RaPtCm2O5 [P4/mbm, no. 127] / DFT-r2SCAN / theoretical band gap: 2.91 eV
PdAu3Zn8 [P1] / DFT-r2SCAN / theoretical band gap: 0.00 eV
K2ReBr2Cl4 [C2/m] / DFT-HSE06 / theoretical band gap: 2.86 eV
MnZnLi4O6 [C2, no. 5] / DFT-HSE06 / theoretical band gap: 1.09 eV
C3H8N4O2S [P21/c] / DFT-HSE06 / theoretical band gap: 4.36 eV
ZnTi5 [Cmmm, no. 65] / DFT-r2SCAN / theoretical band gap: 0.00 eV
C9H9N3O6 [P-1, no. 2] / DFT-HSE06 / theoretical band gap: 3.42 eV
AlK2RbSb2 [Ibam, no. 72] / DFT-HSE06 / theoretical band gap: 1.32 eV
PuZnCsSe3 [Cmcm, no. 63] / DFT-HSE06 / theoretical band gap: 2.08 eV
In2SeS2 [I41md] / DFT-HSE06 / theoretical band gap: 2.70 eV
Pd6BP [P-31c] / DFT-r2SCAN / theoretical band gap: 0.00 eV
Rb2TeF7 [C2/c, no. 15] / DFT-HSE06 / theoretical band gap: 1.58 eV
NpInMgCl6 [P-31c, no. 163] / DFT-HSE06 / theoretical band gap: 3.83 eV
Sr2O2F2 [C2/m, no. 12] / DFT-HSE06 / theoretical band gap: 5.04 eV
K2TlHF6 [P-1, no. 2] / DFT-HSE06 / theoretical band gap: 4.86 eV
Pu3AlS6 [Cmc2_1, no. 36] / DFT-HSE06 / theoretical band gap: 2.46 eV
C19H18O [C2, no. 5] / DFT-HSE06 / theoretical band gap: 3.49 eV
C8H10N6O2 [P2_1/c, no. 14] / DFT-HSE06 / theoretical band gap: 3.67 eV
C9H12N4O2S [C2/m, no. 12] / r²SCAN+rVV10 / theoretical band gap: 2.85 eV
Zr4Hf3MgN8 [R-3m, no. 166] / DFT-HSE06 / theoretical band gap: 0.00 eV
CsPuBr5 [P-1] / DFT-HSE06 / theoretical band gap: 1.91 eV
FeLaCN [P4/nmm, no. 129] / DFT-HSE06 / theoretical band gap: 0.00 eV
RhCrNb2 [P4/mmm, no. 123] / DFT-r2SCAN / theoretical band gap: 0.00 eV
Al2Ba3O5Cl2 [I2_13, no. 199] / DFT-HSE06 / theoretical band gap: 5.87 eV
inverse spinel nickel(II) aluminate [Imma, no. 74] / DFT-HSE06 / theoretical band gap: 4.03 eV; vs expt.: NiAl2O4 (spinel, Fd-3m): optical gap = 3.34 eV (ceramic, 298 K, UV-Vis absorption)
SmK3As2S8 [C2/c, no. 15] / DFT-HSE06 (remark: 4f levels left out) / theoretical band gap: 2.76 eV; vs expt.: band gap = 2.2 eV (UV/vis/NIR spectroscopy)
MoN2 (molybdenum dinitride) [P-6m2, no. 187] / GW (G₀W₀@r²SCAN) / theoretical band gap: 1.28 eV
ReCa2RbN4 [Pmn2_1, no. 31] / DFT-HSE06 / theoretical band gap: 3.95 eV
AcErO3 [Pnma, no. 62] / DFT-HSE06 (remark: 4f levels left out) / theoretical band gap: 5.87 eV
In6AgCa [Cmmm, no. 65] / DFT-r2SCAN / theoretical band gap: 0.00 eV
Tl10ZnK8 [P4/nnc, no. 126] / DFT-HSE06 / theoretical band gap: 0.30 eV
RuSm3O7 [Amm2, no. 38] / DFT-HSE06 (remark: 4f levels left out) / theoretical band gap: 2.53 eV